According to DFT (PBE), CoPdNi₂ (space group No. 12) has an E_form of 0.05 eV/atom.
According to DFT (LDA), ordered Sn₀.₇₅Si₀.₂₅Se₂ (space group No. 71) (remark: doubtful: it includes the strain energy of another functional's geometry) has an E_form of -0.08 eV/atom.
According to PET-OMat-S (machine-learned potential), LiLaSnP₂ (space group No. 47) has an E_form of -0.76 eV/atom.
At the DFT (PBEsol) level, Sc₃C₂F (space group No. 164) shows an E_form of -1.36 eV/atom.
Experiment gives LiNbO3 (R3c) a formation enthalpy of -1342 kJ/mol, or -2.782 eV/atom (rhombohedral, powder, 298 K, oxide melt solution calorimetry with thermochemical cycle). According to SevenNet-l3i5+D3(BJ) (machine-learned potential), ferroelectric lithium metaniobate has an E_form of -2.51 eV/atom.
According to DFT (PBE), BeZn₄Se₅ (space group No. 119) has an E_form of -0.70 eV/atom.
According to DFT (PBE), Ti₂RuCu (space group No. 99) (remark: doubtful: it includes the strain energy of another functional's geometry) has an E_form of -0.19 eV/atom.
At the MACE-MPA-0 (machine-learned potential) level, GeSb2S2Te2 (space group Cm) shows an E_form of -0.09 eV/atom.